Formula & Symmetry & System & Functional & Remark & Result & observed \\
\hline
SnTe2 & I4/mmm & - & r2SCAN+rVV10 & - & electronic density of states near the Fermi level (within about 0.4 eV) 0.556 states/eV per atom & - \\
Ge3 Mn4 Sc4 Si1 & No. 6 & - & MACE-MPA-0 (machine-learned potential) & not the ground state & Voigt–Reuss–Hill shear modulus 54.05 GPa; isotropic Young's modulus in the Voigt–Reuss–Hill (VRH) scheme 134.6 GPa; Γ-point frequency of the computational cell's topmost phonon branch 320.8 cm^-1; energy of mixing ΔE$_{mix}$ (reference states: ScMnSi and ScMnGe, both in space group Pnma) 0.329 meV/atom; Poisson's ratio (Hill) 0.245; longitudinal sound velocity v$_l$ (polycrystalline) 5.444 km/s & - \\
Mg2 Pd9 W1 & No. 123 & neutral Pd-on-W antisite (Pd$_{W}$), 48-atom cell, from the pure elements & PBEsol & - & E$_{form}$ 0.41 eV & - \\
Hf1 S6 Ti1 W1 & No. 149 & - & r2SCAN & - & electronic density of states near the Fermi level (within about 0.4 eV) 0.430 states/eV per atom; electron spin polarization in an energy window around E$_F$ 3.79 %; largest local magnetic moment (spin contribution) 0.743 μB & - \\
Ba1 Ge2 Sr1 & No. 26 & neutral Sr vacancy (V$_{Sr}$), 32-atom cell & r2SCAN+SOC & - & electronic density of states near the Fermi level (within about 0.4 eV) 0.319 states/eV per atom & - \\
NaTl3Br4 & Cmmm & - & WC & - & bulk modulus B$_0$ 21 GPa & - \\
Ag8 Au1 & No. 139 & (100) surface, 17.2 Å film & r2SCAN & - & WF 4.15 eV & - \\
HgBr$_2$ (mercury dibromide) & No. 164 & - & PET-OMat-S+D3(BJ) (machine-learned potential) & - & volume per atom 29.9 Å^3/atom & HgBr2 (Cmc21): volume = 32.73 Å³/atom (diffraction) \\
K2 Pd3 Te4 & No. 69 & (001) surface, 20.2 Å film & PBEsol & - & electron affinity 3.21 eV & - \\
Li6NCl3 & P-3m1 & - & HSE06 & - & computed band-gap energy 3.27 eV & - \\
Mg1 Ti2 Zr3 & No. 123 & (110) surface, 4.3 Å film & r2SCAN+SOC & - & computed band-gap energy 0.00 eV & - \\
Cu5 In1 & No. 189 & - & PBEsol & - & ΔH$_f$ 0.01 eV/atom & - \\
NaInGe2O6 & C2/c & - & HSE06 & - & a-axis lattice constant 10.29 Å; b lattice parameter 9.213 Å; lattice parameter c 5.634 Å & a = 10.222, b = 9.181, c = 5.593 Å (single crystal, 293 K, single-crystal X-ray diffraction, on the paper's own axes) \\
LaPt2Ge & Cmcm & (100) surface, 10.2 Å film & SCAN+rVV10 & - & computed band-gap energy 0.00 eV & - \\
Pt2Pd3Cu & P4/mmm & - & optB88-vdW & - & electronic density of states near the Fermi level (within about 0.2 eV) 1.546 states/eV per atom & - \\
Cu1 Pt7 & No. 225 & - & mBEEF & - & electronic density of states near the Fermi level (within about 0.4 eV) 1.050 states/eV per atom & - \\